Calculated properties

Q: What does r²SCAN give for YZr3Pt4Sn3Sb (P-43m)?
A: The ρ is 10.13 g/cm^3, the formation energy ΔEcp relative to the most competing phases is 21 meV per atom and the cohesive energy (E_coh) is 5.87 eV atom⁻¹.

Q: What does r²SCAN give for tetragonal CdP2 (I4122)?
A: The ρ is 4.30 g/cm^3, the formation energy ΔEcp relative to the most competing phases is 20 meV per atom and the cohesive energy (E_coh) is 2.80 eV atom⁻¹.
As measured, CdP2 (α, Pna21) has a density of 4.19 g/cm³ (single crystal, directly measured density).

Task: estimate the r2SCAN+rVV10 result for orthorhombic Li2H (Pbcn).
Answer: modulus of rigidity 9 GPa and E 22 GPa

Task: estimate the r2SCAN+U result for CuNbO3 (C2/m).
Answer: ρ 4.94 g/cm^3 and formation energy ΔEcp relative to the most competing phases 23 meV per atom

Task: estimate the phonons alone in r2SCAN, at 300 K result for hexagonal ScNbB4 (P6/mmm) (spin-orbit: if heavy).
Answer: phonon-limited electrical resistivity at 300 K (r2SCAN, including any spin-orbit correction) 8.06 μΩ cm and conduction-electron mean free path at 300 K calculated with r2SCAN plus any correction for spin-orbit interaction 25.3 nm

Q: What does r²SCAN give for the (01-14) surface of Li3Ag2F4 (P-3m1)?
A: The electron work function is 4.81 eV.

Task: estimate the r²SCAN result for NiS (P42/mmc) (no spin).
Answer: V/N 15.6 Å³/atom
Measurements on NiS (R3m) find a volume of 13.96 Å³/atom (diffraction).

Task: estimate the r2SCAN, from the Fermi surface result for orthorhombic CaTa3O6 (Immm).
Answer: average plasma frequency 1.89 eV

Q: What does r²SCAN give for orthorhombic SrCoN (Cmcm)?
A: The net magnetization is 0.00 μB/atom.

Task: estimate the AMSET without the carriers' screening of phonons (r2SCAN's bands fitted to HSE06's, with spin-orbit coupling) result for monoclinic Ag2CdSnSe4 (Pc).
Answer: fraction of hole scattering due to polar phonons in the pure crystal at 300 K 93 %, AMSET peak σS² along the most favorable axis divided by σS² along the least favorable axis at equal p-type doping and 300 K 1.1, peak thermoelectric power factor (PF) for holes along the most favorable axis calculated with AMSET at 300 K 6.4 μW/(cm K²), AMSET electrical conductivity at 300 K for a hole concentration of 10¹⁹ cm⁻³ 33 S/cm and hole mobility at p = 10¹⁹ cm⁻³ and 300 K (AMSET) 21 cm²/Vs

Q: What does r²SCAN give for rhombohedral LuTi2B4C (R-3m)?
A: The ρ is 6.87 g/cm^3, the formation energy ΔEcp relative to the most competing phases is 38 meV per atom, the cohesive energy (E_coh) is 6.70 eV atom⁻¹ and the DOS(EF) is 0.20 per eV per atom.

Task: estimate the r2SCAN+rVV10 result for monoclinic ScAsS3 (P21/m).
Answer: net magnetization 0.00 μB/atom

Q: What does optB86b-vdW give for As2Te (P-3m1)?
A: The net magnetization is 0.00 μB/atom.

Q: What does Boltzmann equation in r2SCAN+U give for Ni2Mn2Cr2O9 (P-3c1) (temperature: 300)?
A: The mean relative phonon linewidth at 300 K (BTE, r2SCAN+U) is 0.69 % and the off-diagonal share of the phonon thermal conductivity at 300 K in an r2SCAN+U BTE calculation is 2.22 %.

Task: estimate the HSE06 result for rhombohedral BeAl2Ta2O9 (R-3c).
Answer: calculated Eg^dir 5.62 eV, bandgap calculated with spin–orbit coupling (SOC) 5.25 eV, ρ 7.04 g/cm^3 and formation energy ΔEcp relative to the most competing phases 69 meV per atom

Q: What does r²SCAN give for trigonal V4CP3 (P-3m1)?
A: The calculated band gap is 0.00 eV.